compound, symmetry, expt., theory, result
MnFe2As3, Cmc21, -, DFT-r2SCAN, magnetic moment 0.00 μB per atom
cesium hexafluoroniobate, "Cmcm, #63", CsNbF6 (R-3): volume 18.22 Å³/atom (diffraction), DFT-PBE, average volume per atom 35.1 A^3/atom
LuOI, P4/nmm, "volume 22.80 Å³/atom (293 K, diffraction)", r2SCAN+D3, average volume per atom 22.6 A^3/atom
F2ORu, "C2/m, #12", -, r2SCAN+rVV10, magnetic moment 0.04 μB per atom